- Cu2Bi2O2SSe (P4mm, #99), -1.2% axial strain in the [001] direction: HSE06+D3(BJ) lowest zone-center optical phonon frequency (negative if imaginary) 59.35 cm⁻¹
- LaYPtGe (Amm2, #38): HSE E_f -1.14 eV per atom
- ZrRh (Cmcm): r²SCAN atomic volume 18.0 Å3/atom [experiment: ZrRh (Pm-3m): volume 17.89 Å³/atom (diffraction)]
- ordered AlP0.4As0.6 (C2, #5): evGW@r²SCAN computed band gap E_g 2.40 eV
- MgPt2Al (P4/mmm, #123): LDA (remark: without LO-TO splitting) ω_max(Γ) 345 cm⁻¹
- AgAu (P4/nmm): GGA-PBEsol E_f -0.03 eV per atom [experiment: Ag0.5Au0.5 (alloy, Fm-3m): formation enthalpy -0.95 kcal/mol (solid solution)]
- ordered In0.5Al0.5Sb (P-4m2, #115): LAK computed minimum direct band gap 0.740 eV
- KTlTeSe4 (Cm), +1.6% biaxial strain in the (001) plane: GGA-PBEsol (remark: doubtful) mean high-frequency relative permittivity 14.36, directionally averaged long-wavelength refractive index 3.789
- TiGe3C4 (P3m1, #156): GFN1-xTB (tight binding) lowest zone-center optical phonon frequency (negative if imaginary) 86.77 cm⁻¹
- YPt2Zn (I4/mmm, #139): r²SCAN+SOC DOS within ~0.2 eV of E_F 0.339 states/eV per atom, ⟨v_F⟩ 6.652 10⁵ m/s
- In5ScN6 (P31m, #157): PET-OMat-S (machine-learned potential) bulk modulus 121 GPa
- ordered Mg0.25Zn0.75O (Cmmm, #65), -3.6% axial strain in the [100] direction: r²SCAN+D4 computed minimum direct band gap 2.030 eV [experiment: Mg0.25Zn0.75O (alloy, wurtzite, P63mc): band gap 3.8 eV (film, 300 K, optical absorption)]
- Mg5Y (Cmmm, #65), +3.6% [001]/[100] shear strain: LDA lowest zone-center optical phonon frequency (negative if imaginary) 144.4 cm⁻¹
- BeZnSn2As4 (I-4, #82): HSE12 computed band gap E_g 1.45 eV
- HfV3Al2C2 (P3m1): r²SCAN unit cell dimension a 2.982 Å, length of lattice vector c 13.47 Å, crystal density 6.553 g/cm3, mean nearest-neighbour distance 2.231 Å
- BaTa2As2O11 (R-3m), -2.4% biaxial strain in the (11-20) plane: r²SCAN elastic strain energy 8.719 meV per atom, half-trace of the in-plane stress tensor (compression negative) -3.852 GPa